Task: estimate the r2SCAN+rVV10 result for Cd₂Ga₃P₃Se₂ (P4̄2m).
Answer: volume 23.1 Å³ per atom

Task: estimate the r2SCAN meta-GGA result for intermetallic WGa (I4/mmm).
Answer: volume 18.6 Å³ per atom

Task: estimate the r2SCAN meta-GGA result for Co2Hf2NbN5 (C2/m).
Answer: volume 10.7 Å³ per atom

Measurements on As2O3 (P21/c) find a volume of 15.74 Å³/atom (diffraction).
Task: estimate the HSE06+D3 result for As₂O₃ (P2₁).
Answer: volume 15.8 Å³ per atom

Q: What does r2SCAN meta-GGA give for scandium beryllium phosphide (ScBeP) (P6₃/mmc)?
A: The volume is 13.7 Å³ per atom.

Q: What does r2SCAN+rVV10 give for TiSbTe₄ (C2/m)?
A: The volume is 31.6 Å³ per atom.

Q: What does r2SCAN meta-GGA give for barium lanthanum copper arsenide (Ba₃LaCuAs₄) (Pm)?
A: The volume is 31.6 Å³ per atom.

Q: What does rev-vdW-DF2 give for La3CuSiS7 (P63)?
A: The volume is 22.2 Å³ per atom.

Q: What does r2SCAN meta-GGA give for Zn₃Ge₃N₄ (P3̄m1)?
A: The volume is 14.3 Å³ per atom.

Q: What does HSE06+D3 give for Cu2GeO4 (I41/a)?
A: The volume is 11.4 Å³ per atom.

Q: What does r2SCAN+rVV10 give for Ti2Ni3As4 (C2/m)?
A: The volume is 15.2 Å³ per atom.

Q: What does r2SCAN+rVV10 give for HfCo2Bi (P3)?
A: The volume is 17.3 Å³ per atom.